Computed values

| Crystal | Symmetry | Method | Result | lab value |
|---|---|---|---|---|
| intermetallic Ti2Mo2Ru | I4/mmm | PET-OMat-S (machine-learned potential) | C44 75.06 GPa; Poisson's ratio (Hill) 0.307; v_L (polycrystal) 6.178 km s⁻¹; aggregate shear-wave velocity V_S 3.261 km s⁻¹; Debye temperature (elastic) 436.8 K | - |
| palladium ditelluride | P-3m1 | PET-OMAD-S (machine-learned potential) | C44 31.31 GPa; Poisson's ratio (Hill) 0.335; v_L (polycrystal) 3.666 km s⁻¹; aggregate shear-wave velocity V_S 1.826 km s⁻¹; Debye temperature (elastic) 212.2 K | Debye temperature 207 K (CdI2-type 1T, single crystal, calorimetric, specific heat) |
| Ga4BP4Sb | R3m | PET-OMAD-S (machine-learned potential) | C44 37.22 GPa; Poisson's ratio (Hill) 0.291; hardness (Vickers, empirical estimate) 5.769 GPa; v_L (polycrystal) 5.361 km s⁻¹; aggregate shear-wave velocity V_S 2.908 km s⁻¹; Debye temperature (elastic) 357.8 K | - |
| NaCuHgSiS4 | I-4 | PET-MAD-S 1.6 (machine-learned potential) | C44 23.28 GPa; Poisson's ratio (Hill) 0.351; v_L (polycrystal) 4.374 km s⁻¹; aggregate shear-wave velocity V_S 2.094 km s⁻¹; Debye temperature (elastic) 252.0 K | - |